Crystal, Space group, Case, Functional, Remark, Highest optical phonon frequency at Γ [1/cm], experimental value
trigonal Al4Se3S, P3m1, -, PBE+D3(BJ), without LO-TO splitting, 471, -
4H-SiC, P63mc, "(0001) biaxial strain, ε = +0.5%", DFT-PBE, without LO-TO splitting, 889, "unstrained SiC (3-layer polytype, F-43m): highest zone-centre phonon 795 cm⁻¹ (Raman)"
chalcopyrite CdGeAs2, -, "(001) biaxial strain, ε = -0.75%", DFT-r2SCAN, "doubtful: differences from other cells or methods may come from unequal k-meshes, smearings or other settings; without LO-TO splitting", 264, unstrained CdGeAs2 (I-42d): highest zone-centre phonon 273.7 cm⁻¹ (room-temperature micro-Raman)
rock-salt RbBr, Fm-3m, -, RPBE, without LO-TO splitting, 62, "RbBr (Fm-3m): highest zone-centre phonon 88 cm⁻¹ (film, far-infrared transmission)"
orthorhombic ZrTi3O8, Cmmm, -, rigid-ion Morse (force field), without LO-TO splitting, 918, -
hexagonal Y2O3, P-3m1, at 5 GPa, DFT-PBE, without LO-TO splitting, 506, "Y2O3 (Ia-3) at ambient pressure: highest zone-centre phonon 592 cm⁻¹ (powder, Raman)"
YLu3Ni4Sb4, P-43m, at 3 GPa, DFT-r2SCAN, without LO-TO splitting, 226, -
cubic In3GaSb4, P-43m, -, r2SCAN+rVV10, without LO-TO splitting, 194, -